Calculated properties

At the DFT-r2SCAN level, Fe2Ir (space group Cmcm) shows an E_form of -0.16 eV per atom.
At the DFT-r2SCAN level, Ag2MgGeS4 (space group P-42m) shows a shear modulus μ of 18 GPa and a Young modulus of 48 GPa.
At the r²SCAN+rVV10 level, LiSr3Sn (space group Cmcm) shows a mean atomic volume of 37.2 A^3/atom.
According to DFT-r2SCAN, MgZnPtO4 (space group P4122) has a mean atomic volume of 11.0 A^3/atom.
At the DFT-r2SCAN level, SnSi3 (space group P-4m2) shows a crystallographic density Dx of 3.60 g/cm^3, a decomposition energy ΔEd (compound minus competing phases) of 126 meV/atom and a cohesive energy of the solid of 4.19 eV per atom.
At the DFT-HSE06 level, W3Sb2O12 (space group P21/c) shows an electronic dielectric constant of 3.89, a lowest optical phonon frequency at Γ of 37 cm^-1 and a highest zone-centre vibrational frequency including the LO shift of 1028 cm^-1.
According to the Bethe-Salpeter equation (on r²SCAN's bands), KTmS2 (space group R-3m) has a BSE binding energy of the lowest singlet exciton of 0.494 eV, an E(S1) − E(T1) of 144.0 meV, a lowest bright exciton oscillator strength for optimally polarised light of 0.3 per nm³, a total oscillator strength f_tot of the first bright exciton of 0.18 per nm³, an energy difference ΔE between the first non-dark singlet state and the lowest singlet state of 0.000 meV and an energy of the first bright exciton relative to the lowest singlet exciton of 0.000 meV.
At the DFT-PBEsol level, Ti5Al3C (space group P63/mcm) (wavelength: 633, thickness: 10) shows a yellowness (b*) of 7, a CIELAB chroma C*ab of 8, a fraction of incident solar radiation absorbed by a flat surface of 42 %, a visible light transmittance of a film 10 nm thick of 23 %, a width of the energy window where the principal components of Re ε differ in sign of 0.00 eV and a difference in reflectivity between polarization directions at a wavelength of 633 nm of 10 points.
At the TASK level, Sb2Te2S (space group R-3m) shows a theoretical min. direct gap minus Eg (TASK mGGA) of 0.00 eV.
According to DFT-r2SCAN, a (100) slab of YMn2Pd9 (space group P4/mmm) has a surface energy σ of 1.63 J/m^2.
At the DFT-r2SCAN level, a (10-10) slab of Ta2MnFe3 (space group P63/mmc) shows a surface energy σ of 2.95 J/m^2.
At the DFT-r2SCAN level, a (301) slab of Nb5Cu4Si4 (space group I4/m) shows a surface energy σ of 2.28 J/m^2.
According to r²SCAN, with independent particles, Tb (space group P63/mmc) has a film k at 365 nm of 2.88 and a refractive index n of the film at 365 nm of 1.75.
According to DFT-r2SCAN, a (001) slab of Sc4PdZn3 (space group P4/mmm) has a surface energy σ of 1.60 J/m^2.
According to HSE06+D3, InVO4 (space group Cmcm) has a mean atomic volume of 13.2 A^3/atom. As measured, InVO4 (Cmcm) has a volume of 13.53 Å³/atom (diffraction).
At the r²SCAN+DMFT at 600 K with a fixed double counting, paramagnetic, with an assumed rate for phonons level, GdYCo4B4 (space group P4/mmm) (remark: with mostly assumed scattering) shows a DMFT resistivity at 600 K of 41.9 μΩ cm and a S(600 K) from paramagnetic DMFT of -10 μV/K.
At the r²SCANh level, tetragonal SrSnO3 (space group I4/mcm) shows an electronic dielectric constant of 3.77, a lowest optical phonon frequency at Γ of -70 cm^-1 and a highest zone-centre vibrational frequency including the LO shift of 793 cm^-1.
At the DFT-r2SCAN level, WC-type ZrTe shows an E_form of -1.03 eV per atom.
According to Boltzmann equation in r²SCAN+U, YMn2O5 (space group Pbam) (temperature: 100) (remark: without scattering by spins) has a r2SCAN+U BTE lattice thermal conductivity κ_lat at 100 K, averaged over x, y and z of 59.20 W/m-K, a lattice thermal conductivity along the least conductive direction at 100 K (BTE, r2SCAN+U) of 42.37 W/m-K and a ratio of κph along the most conductive direction to that along the least conductive (100 K, Boltzmann equation, r²SCAN+U) of 1.74.
According to G₀W₀@r²SCAN, before the exciton, Bi2MoO6 (space group Pca21) has a theoretical Eg (G0W0, no excitonic correction) of 3.73 eV.
According to DFT-r2SCAN, La2Hf2O5S2 (space group I4/mmm) has a high-frequency dielectric constant ε∞ (r2SCAN) of 4.85.
At the DFT-r2SCAN level, Ga2TeS2 (space group I41md) shows an electronic dielectric constant of 5.84, a lowest optical phonon frequency at Γ of 53 cm^-1, a highest zone-centre vibrational frequency including the LO shift of 384 cm^-1 and an average frequency ω_avg of the polar lattice vibrations of 130 cm^-1.
At the DFT-HSE06 level, CsSO2F (space group Pnma) shows a theoretical energy gap of 6.48 eV.
At the DFT-r2SCAN level, Hf2S (space group Pnnm) shows a mean atomic volume of 17.9 A^3/atom.
According to DFT-r2SCAN, ErAl3(BO3)4 (space group R32) has a mean atomic volume of 8.9 A^3/atom. Experiment gives it a volume of 8.99 Å³/atom (296 K, diffraction).
According to DFT-r2SCAN, BaZn2O3 (space group Pna21) (temperature: 300) has a max. principal κL (300 K, BTE, r2SCAN) of 2.55 W/m-K, a κL (avg., isotopically pure, 300 K, r2SCAN-BTE) of 2.14 W/m-K, a Γ_4ph/Γ_total of heat-carrying phonons at 300 K (r2SCAN, BTE) of 9.7 %, a phonon mean free path at 50% cumulative lattice thermal conductivity at 300 K (BTE, r2SCAN) of 18.5 nm, a BTE-calculated LTC along the a axis at 300 K using r2SCAN of 1.91 W/m-K and a b-axis κl at T = 300 K obtained by solving the BTE with the r²SCAN functional of 1.89 W/m-K.
According to DFT-r2SCAN, a (110) slab of NiPtSi2 (space group Pmc21) (non-spin-polarized) has a WF of 4.90 eV.
At the TASK level, Sr3Ga3TaSi2O14 (space group P321) shows a theoretical min. direct gap minus Eg (TASK mGGA) of 0.08 eV.
At the BSE on r²SCAN level, ZnAlF5·2H2O (space group Imma) shows a X-ray linear dichroism (XLD) at the fluorine K edge of 0.59 Mb and a BSE core-exciton binding energy of the first F K-edge peak of 0.5 eV.
At the DFT-r2SCAN level, Ca2FePdO6 (space group P21/c) shows a QS of ⁵⁷Fe of 0.35 mm/s.
According to r²SCAN+U, V4O7 (space group P-1) has a −ΔE_rxn with H2O(s) of 0.38 eV per molecule.
According to DFT-r2SCAN, reedmergnerite (NaSi3BO8) has a crystallographic density Dx of 2.78 g/cm^3, a decomposition energy ΔEd (compound minus competing phases) of 0 meV/atom and a cohesive energy of the solid of 6.25 eV per atom. Experiment gives NaSi3BO8 (P-1) a density of 2.776 g/cm³ (reedmergnerite).